Calculations on Lu₂YPt₂ (No. 127) with r2SCAN yield a formation energy of -1.1 eV per atom.
With r2SCAN, we obtain for NiAs-type chromium monoselenide a largest atomic moment of 3.71 μB, a magnetisation of 1.21 T, a size of the spin polarisation at Fermi level of 100 % and a lead of parallel spins over the best other order of 28.2 meV per magnetic atom. When it is measured, the ordered moment is 2.9 μB (powder, for Cr, in the basal plane, neutron diffraction).